DFT results

- Ni4NbWAl6 in C2/m: r2SCAN meta-GGA ΔH<sub>f</sub> -0.37 eV/atom
- YCuZnAl<sub>2</sub> in I4mm: N12 ΔH<sub>f</sub> -0.43 eV/atom
- Cd<sub>3</sub>S<sub>2</sub>Te in R3m: PET-OMAD-S (machine-learned potential) ΔH<sub>f</sub> -0.51 eV/atom
- AgTlS in P4/nmm: DFT-LDA ΔH<sub>f</sub> -0.20 eV/atom; vs expt.: AgTlS (Pnma): formation enthalpy = -72.91 kJ/mol, or -0.2519 eV/atom (298 K, EMF)
- In<sub>3</sub>Al<sub>2</sub>N<sub>4</sub>As in R3m: HSE06 hybrid DFT ΔH<sub>f</sub> -0.25 eV/atom
- Sc<sub>2</sub>Zr<sub>3</sub>N<sub>4</sub> in P-3m1: optB88-vdW ΔH<sub>f</sub> -1.88 eV/atom
- LuSnSbO<sub>6</sub> in P312: r2SCAN meta-GGA ΔH<sub>f</sub> -2.33 eV/atom
- WRuRhPt in Pmmm: r2SCAN meta-GGA ΔH<sub>f</sub> -0.19 eV/atom
- Ga<sub>5</sub>As<sub>3</sub>Se<sub>3</sub> in Pmm2: r2SCAN meta-GGA ΔH<sub>f</sub> -0.56 eV/atom
- ZnSe (zinc(II) selenide) in P6<sub>2</sub>22: r2SCAN+D3(BJ) ΔH<sub>f</sub> -0.67 eV/atom; vs expt.: ZnSe (F-43m): formation enthalpy = -163.2 kJ/mol, or -0.8457 eV/atom (298 K)
- Sr<sub>2</sub>Pt<sub>2</sub>Sn in Immm: DFT (PBEsol) ΔH<sub>f</sub> -0.83 eV/atom
- CaSiO<sub>2</sub>S in P4mm: HSE06 hybrid DFT (remark: doubtful: it includes the strain energy of another functional's geometry) ΔH<sub>f</sub> -2.30 eV/atom
- Lu<sub>3</sub>Cu<sub>2</sub>AgO<sub>6</sub> in C2/m: SevenNet-0 (machine-learned potential) ΔH<sub>f</sub> -2.44 eV/atom
- Zr<sub>3</sub>Rh<sub>2</sub>AuAl<sub>3</sub> in P-62m: rMS-RPBEl ΔH<sub>f</sub> -0.84 eV/atom
- Zr<sub>6</sub>AgIn in Pm-3: HSE06 hybrid DFT ΔH<sub>f</sub> -0.12 eV/atom
- Cd<sub>3</sub>Zn<sub>2</sub>Sn in P4/mmm: vdW-DF-cx (remark: doubtful: it includes the strain energy of another functional's geometry) ΔH<sub>f</sub> 0.09 eV/atom